Crystal, Space group, System, Functional, Mean atomic volume [Å3/atom], experiment
Pd2Cd5Au, "Cmmm, No. 65", -, DFT-r2SCAN, 18.2, -
PbSnSSe, P2/m, +1.6% biaxial strain in the (010) plane, MACE-MPA-0 (machine-learned potential), 28.2, -
α-BeO, -, -1.5% uniaxial strain along [0001], Tersoff (force field), 7.3, unstrained BeO (P63mc): volume = 6.90 Å³/atom (diffraction)
Mg3N2, "P-3m1, No. 164", -, DFT-PBEsol, 11.5, -